DFT results

r2SCAN+rVV10 run on Rb2GeTe2Se (C2/m) finished: calculated E_gap = 1.2 eV
r2SCAN run on wurtzite-stannite Cu2HgGeS4 (Pmn21) finished: calculated E_gap = 0.4 eV [lab value: band gap 1.6 eV (high-temperature orthorhombic)]
G0W0 with spin-orbit coupling run on Au1 Cs2 F1 (Cmcm) finished: calculated E_gap = 3.9 eV
r2SCAN run on La5LuIn2 (Pmmm) finished: calculated E_gap = 0.0 eV
LDA run on Pd1 Sb5 (P-3m1) finished: calculated E_gap = 0.0 eV
HSE06 run on As2 Au1 I8 Li1 (C2) finished: calculated E_gap = 2.2 eV
HSE06 run on Cs1 K1 Te3 (Imm2) finished: calculated E_gap = 1.3 eV
HSE06 run on Ca2 N2 Zn1 (I4/mmm) finished: calculated E_gap = 1.6 eV [lab value: optical gap 1.6 eV (roughly, an indirect gap, at 300 K, by diffuse reflectance, on a polycrystal)]
GW (G₀W₀@r2SCAN) run on Ge2 O6 Pt1 (P4_2/mnm) finished: calculated E_gap = 3.6 eV
DD-r2SCANH with spin-orbit coupling run on O4 Ti1 Zr1 (Cmm2) finished: calculated E_gap = 4.7 eV [lab value: O4 Ti1 Zr1 (alloy, Pbcn): band gap 3.65 eV (diffuse reflectance at room temperature)]
HSE06 run on vacancy-ordered double perovskite Rb2PtI6 finished: calculated E_gap = 1.0 eV [lab value: optical gap 1.33 eV (powder)]
HSE06 run on Ge1 Li3 Sb3 Te7 (R3) finished: calculated E_gap = 0.9 eV
HSE06 run on B2 Mg1 O6 Sr2 (C2/m) finished: calculated E_gap = 6.5 eV [lab value: optical gap 7.21 eV (single crystal, UV cut-off edge in transmission)]
r2SCAN+D4 run on (HF)4(ClF) (Cm) finished: calculated E_gap = 3.8 eV
HSE06 run on Cl6 K2 Sn1 (P2_1/c) finished: calculated E_gap = 4.1 eV
HSE06 run on Rb4Be3P3Br (P-6m2) finished: calculated E_gap = 2.3 eV
HSE06 run on Li2CeBr6 (P-31m) finished: calculated E_gap = 2.6 eV
HSE06 run on I2 Zr1 (R3m) finished: calculated E_gap = 0.9 eV [lab value: I2 Zr1 (α (β-MoTe2 type), P21/m): band gap 0.1 eV (approximate, electrical)]
r2SCAN run on Cr2 Mn1 Se4 (C2/m) finished: calculated E_gap = 0.4 eV
HSE06 run on CsTlI3 (R-3) finished: calculated E_gap = 0.4 eV
r2SCAN run on Co1 Ge1 Mn1 Ni1 (F-43m) finished: calculated E_gap = 0.0 eV
r2SCAN run on Ac2 Hf3 O9 (P-3c1) finished: calculated E_gap = 4.5 eV
r2SCAN+rVV10 run on Br6 Cs2 Mg1 Mn1 (Fm-3m) finished: calculated E_gap = 3.1 eV
r2SCAN run on Cs4 S5 Te1 (P1) finished: calculated E_gap = 1.6 eV
HSE06 run on Li1 N1 Sr1 (Pnma) finished: calculated E_gap = 1.6 eV
HSE06 run on As1 Ge1 S1 (C2/m) finished: calculated E_gap = 0.9 eV
HSE06 run on As2 Cd1 Mg2 (I-42d) finished: calculated E_gap = 1.4 eV
r2SCAN run on C2 O2 Tl1 (C2/m) finished: calculated E_gap = 2.1 eV
HSE06 run on Cd2PI (Pmc21) finished: calculated E_gap = 2.1 eV
HSE06+D3 run on NaMg2InCl6 (P21/m) finished: calculated E_gap = 4.3 eV
HSE06 run on O2 Pt1 Ra1 (Cmcm) finished: calculated E_gap = 3.2 eV
HSE06 run on As1 Ge1 Rh1 (Pmn2_1) finished: calculated E_gap = 0.0 eV